DFT results

crystal & symmetry & case & functional & result & expt. \\
\hline
Na2Ga2As2O & P-6m2 & - & HSE06 & calculated min. direct gap 1.60 eV & - \\
KTlI$_{2}$ & I4$_{1}$/amd, no. 141 & - & HSE06 & calculated electronic band gap 3.6 eV & - \\
ordered Ba$_{0.5}$Sr$_{0.5}$Te$_{2}$ & P4/nbm, no. 125 & - & PBE & calculated electronic band gap 0.3 eV & - \\
Cs$_{2}$Au$_{3}$In & Pmma, no. 51 & - & PBE & density 8.34 g/cm^3; energy relative to competing phases -7 meV per atom; cohesive energy 2.47 eV per atom; density of states at the Fermi energy 0.101 per eV per atom & - \\
ZrRh$_{3}$B & Pm$\bar{3}$m, no. 221 & - & r2SCAN & V/N 14 Å³ per atom & - \\
ScAlCO & P6$_{3}$mc, no. 186 & - & r2SCAN & calculated electronic band gap 1.5 eV & - \\
Li5BiO4 & P-1 & - & r2SCAN & density 4.71 g/cm^3; energy relative to competing phases 32 meV per atom; cohesive energy 3.97 eV per atom & - \\
TaVRu$_{2}$ & P4/mmm, no. 123 & - & PBE & E$_{f}$ -0.2 eV per atom & - \\
BaMn$_{3}$O$_{4}$ & Pmn2$_{1}$, no. 31 & - & r²SCAN+U & density 4.93 g/cm^3 & - \\
Ta$_{3}$Cu$_{2}$Si$_{2}$ & I4/mmm, no. 139 & - & PBE & density 11.60 g/cm^3; energy relative to competing phases 107 meV per atom; cohesive energy 6.14 eV per atom; density of states at the Fermi energy 0.37 per eV per atom & - \\
ZnWO4 & F-43m & - & PBE & density 3.28 g/cm^3; energy relative to competing phases -43 meV per atom; cohesive energy 5.63 eV per atom & ZnWO4 (P2/c): density 7.87 g/cm³ \\
GeTe (germanium monotelluride) & P6$_{3}$/mmc, no. 194 & - & r²SCAN+D4 & E$_{f}$ 0.0 eV per atom & GeTe (R3m): formation enthalpy -7.8 kcal/mol (298 K) \\
BaHgSn & P6$_{3}$/mmc, no. 194 & compare: mixture & RPBE & V$_{0}$ (RPBE) 36.67 Å³ per atom; ΔE$_{f}$ (RPBE) -0.476 eV per atom & volume 33.17 Å³/atom (diffraction) \\
EuPb & P4/mmm, no. 123 & - & r2SCAN & E$_{f}$ -0.7 eV per atom & - \\
Li2SiF6 & P312 & - & HSE06 & calculated min. direct gap 11.06 eV & - \\
C15 ScIr$_{2}$ & - & - & r2SCAN & B$_{0}$ 236 GPa & - \\
cubic antiperovskite Ca3AuN & - & - & r2SCAN & B$_{0}$ 60 GPa & - \\
Cu$_{3}$BrCl$_{2}$ & P4$_{2}$/mmc, no. 131 & - & HSE06 & calculated min. direct gap 2.54 eV & - \\
CoF4 & P-1 & - & r²SCAN+U & maximum on-site magnetic moment 3.12 Bohr magnetons; net magnetization 0.00 T; energy advantage of parallel spin alignment over the best alternative arrangement -12 meV per magnetic atom & - \\
K2Mn3F6 & C2/m & - & r²SCAN+U & V/N 22 Å³ per atom & - \\
CsRbNa$_{2}$O$_{2}$ & P4/nmm, no. 129 & - & r2SCAN & E$_{f}$ -1.2 eV per atom & - \\
ordered Ga$_{0.25}$Al$_{0.75}$As & P$\bar{4}$m2, no. 115 & start: r²SCAN & GW (G₀W₀@r²SCAN) & calculated electronic band gap 2.4 eV & Ga0.25Al0.75As (alloy, F-43m): band gap 2.0 eV (300 K, indirect, Schottky barrier photoresponse) \\
Sr2Au6Cd11 & R-3m & - & r2SCAN & total magnetic moment per atom 0.0 μB per atom & - \\
MoFeMn2O6 & P1 & - & r²SCAN+U & V/N 11 Å³ per atom & - \\
WTe2 & R3m & - & r²SCAN+D4 & E$_{f}$ -0.1 eV per atom & WTe2 (Pmn21): formation enthalpy -38 kJ/mol (single crystal, 298.15 K, fluorine combustion calorimetry) \\
K$_{2}$PdP$_{2}$ & Cmcm, no. 63 & - & HSE06 & calculated min. direct gap 1.94 eV & - \\
Eu$_{2}$PI & R$\bar{3}$m, no. 166 & - & r2SCAN & maximum on-site magnetic moment 6.82 Bohr magnetons; net magnetization 1.28 T; magnitude of the spin polarisation P at the Fermi energy 100 %; energy advantage of parallel spin alignment over the best alternative arrangement 4 meV per magnetic atom & - \\
ZrHg$_{3}$SnTe & P4/nmm, no. 129 & - & r2SCAN & B$_{0}$ 34 GPa & - \\
PtZrS$_{2}$ & P3m1, no. 156 & - & r2SCAN & density 7.46 g/cm^3; cohesive energy 5.42 eV per atom; density of states at the Fermi energy 0.048 per eV per atom & - \\
Lu$_{2}$MnCrO$_{7}$ & C2, no. 5 & - & r²SCAN+U & E$_{f}$ -2.8 eV per atom & - \\
Co$_{12}$P$_{7}$ & P$\bar{6}$, no. 174 & - & r2SCAN & calculated electronic band gap 0.0 eV & - \\
GdTaRu$_{2}$ & Fm$\bar{3}$m, no. 225 & - & r2SCAN & B$_{0}$ 185 GPa & - \\